DFT results

Task: estimate the rVV10 result for MnBi [P63/mmc].
Answer: density of states within about 0.2 eV of the Fermi energy 0.479 states/eV per atom, Fermi-surface average of vF 5.446 10⁵ m/s, spin polarization near the Fermi level 4.39 % and largest on-site spin moment 3.459 μB
Experiment gives it an ordered moment of 3.5 μB (single crystal, for Mn, 300 K, single-crystal neutron diffraction).